DFT results

According to DFT (r2SCAN), TbFe2Al (space group P-3m1) (remark: 4f moments left out) has a maximum magnetic moment on an individual atom of 2.70 μ_B, a magnetisation μ_0M of 0.75 T, an absolute spin polarisation at the Fermi level of 27 % and a FM stabilisation energy against the most favourable competing order of 11 meV per magnetic atom.
At the DFT (r2SCAN) level, triclinic IrN40Si29 (space group P1) (remark: the magnetic order is undecided) shows a maximum magnetic moment on an individual atom of 0.33 μ_B, a magnetisation μ_0M of 0.02 T and a FM stabilisation energy against the most favourable competing order of 0.0 meV per magnetic atom.
According to DFT (r2SCAN), monoclinic CrRh5 (space group C2/m) has a maximum magnetic moment on an individual atom of 2.79 μ_B, a magnetisation μ_0M of 0.17 T, an absolute spin polarisation at the Fermi level of 10 % and a FM stabilisation energy against the most favourable competing order of 12 meV per magnetic atom.
At the DFT (r2SCAN) level, rhombohedral AlCFe3 (space group R-3m) shows a maximum magnetic moment on an individual atom of 2.13 μ_B, a magnetisation μ_0M of 0.00 T, an absolute spin polarisation at the Fermi level of 0.00 % and a FM stabilisation energy against the most favourable competing order of -82 meV per magnetic atom.
At the DFT (r2SCAN) level, orthorhombic Fe6Ga6Ho (space group Immm) (remark: 4f moments left out) shows a maximum magnetic moment on an individual atom of 2.45 μ_B, a magnetisation μ_0M of 0.83 T, an absolute spin polarisation at the Fermi level of 49 % and a FM stabilisation energy against the most favourable competing order of 7 meV per magnetic atom.
At the DFT (r2SCAN) level, monoclinic Al24MoO48Y7 (space group C2) (remark: the magnetic order is undecided) shows a maximum magnetic moment on an individual atom of 1.74 μ_B, a magnetisation μ_0M of 0.04 T and a FM stabilisation energy against the most favourable competing order of 0.0 meV per magnetic atom.
According to DFT (r2SCAN), AgMn4O8 (space group I4/m) has a maximum magnetic moment on an individual atom of 2.40 μ_B, a magnetisation μ_0M of 0.00 T, an absolute spin polarisation at the Fermi level of 0.00 % and a FM stabilisation energy against the most favourable competing order of -15 meV per magnetic atom.
At the DFT (r2SCAN) level, Mn3Cu (space group C2/m) shows a maximum magnetic moment on an individual atom of 3.75 μ_B, a magnetisation μ_0M of 0.00 T, an absolute spin polarisation at the Fermi level of 0.00 % and a FM stabilisation energy against the most favourable competing order of -202 meV per magnetic atom.
At the DFT (r2SCAN) level, triclinic Ag2CrF8 (space group P-1) shows a maximum magnetic moment on an individual atom of 1.41 μ_B, a magnetisation μ_0M of 0.00 T and a FM stabilisation energy against the most favourable competing order of -63 meV per magnetic atom.
According to DFT (r2SCAN), monoclinic Se4Ti3 (space group C2/m) (remark: the magnetic order is undecided) has a maximum magnetic moment on an individual atom of 0.77 μ_B, a magnetisation μ_0M of 0.00 T and an absolute spin polarisation at the Fermi level of 0.00 %.
According to r2SCAN+U, Na12Co4TaO4(CO3)4(PO4)3 (space group P1) has a maximum magnetic moment on an individual atom of 2.61 μ_B, a magnetisation μ_0M of 0.00 T and a FM stabilisation energy against the most favourable competing order of -3 meV per magnetic atom.
At the r2SCAN+U level, monoclinic FeNi7O48Ta16 (space group C2/m) shows a maximum magnetic moment on an individual atom of 3.47 μ_B, a magnetisation μ_0M of 0.03 T and a FM stabilisation energy against the most favourable competing order of -4 meV per magnetic atom.
At the DFT (r2SCAN) level, orthorhombic CePtZn (space group Pnma) (remark: the magnetic order is undecided) shows a maximum magnetic moment on an individual atom of 0.90 μ_B, a magnetisation μ_0M of 0.19 T, an absolute spin polarisation at the Fermi level of 50 % and a FM stabilisation energy against the most favourable competing order of 0.0 meV per magnetic atom.
At the DFT (r2SCAN) level, monoclinic FeO6SrTe (space group C2) shows a maximum magnetic moment on an individual atom of 3.12 μ_B, a magnetisation μ_0M of 0.00 T and a FM stabilisation energy against the most favourable competing order of -5 meV per magnetic atom.
According to DFT (r2SCAN), monoclinic Sn4Ti7 (space group Pm) has a maximum magnetic moment on an individual atom of 1.18 μ_B, a magnetisation μ_0M of 0.14 T, an absolute spin polarisation at the Fermi level of 0.00 % and a FM stabilisation energy against the most favourable competing order of 18 meV per magnetic atom.
At the r2SCAN+U level, triclinic CMn16O48Si15 (space group P1) shows a maximum magnetic moment on an individual atom of 4.23 μ_B, a magnetisation μ_0M of 0.00 T and a FM stabilisation energy against the most favourable competing order of -13 meV per magnetic atom.
At the DFT (r2SCAN) level, orthorhombic CeCuGe2 (space group Cmcm) shows a maximum magnetic moment on an individual atom of 0.97 μ_B, a magnetisation μ_0M of 0.00 T, an absolute spin polarisation at the Fermi level of 0.00 % and a FM stabilisation energy against the most favourable competing order of -25 meV per magnetic atom.
According to PBE0, cubic F48NiSn7Ti8 (space group Fm-3m) (remark: the magnetic order is undecided) has a maximum magnetic moment on an individual atom of 1.81 μ_B and a magnetisation μ_0M of 0.02 T.
At the hybrid DFT (HSE06) level, orthorhombic Ba7Cu24MgO32 (space group Fmm2) (remark: the magnetic order is undecided) shows a maximum magnetic moment on an individual atom of 0.70 μ_B, a magnetisation μ_0M of 0.00 T and a FM stabilisation energy against the most favourable competing order of -97 meV per magnetic atom.
According to DFT (r2SCAN), TmIr (space group Pm-3m) (remark: 4f moments left out; the magnetic order is undecided) has a maximum magnetic moment on an individual atom of 0.08 μ_B, a magnetisation μ_0M of 0.02 T, an absolute spin polarisation at the Fermi level of 22 % and a FM stabilisation energy against the most favourable competing order of 1 meV per magnetic atom.
According to DFT (r2SCAN), tetragonal BFe3 (space group I-4) has a maximum magnetic moment on an individual atom of 2.65 μ_B, a magnetisation μ_0M of 2.16 T, an absolute spin polarisation at the Fermi level of 33 % and a FM stabilisation energy against the most favourable competing order of 126 meV per magnetic atom. Measurements on BFe3 (I-4) find a saturation magnetisation of 1.61 T (tetragonal, 298 K).
At the PBE0 level, tetragonal CrHf7O32Zr8 (space group I-42m) (remark: the magnetic order is undecided) shows a maximum magnetic moment on an individual atom of 1.62 μ_B and a magnetisation μ_0M of 0.04 T.
According to DFT (r2SCAN), Co3Ir (space group P-6m2) has a maximum magnetic moment on an individual atom of 2.02 μ_B, a magnetisation μ_0M of 1.49 T, an absolute spin polarisation at the Fermi level of 45 % and a FM stabilisation energy against the most favourable competing order of 10 meV per magnetic atom.
At the hybrid DFT (HSE06) level, ferberite (FeWO4) (space group P2/c) shows a maximum magnetic moment on an individual atom of 3.47 μ_B, a magnetisation μ_0M of 0.00 T and a FM stabilisation energy against the most favourable competing order of -5 meV per magnetic atom. When it is measured, the ordered moment is 4.75 μB (for Fe, 30 K, neutron powder diffraction).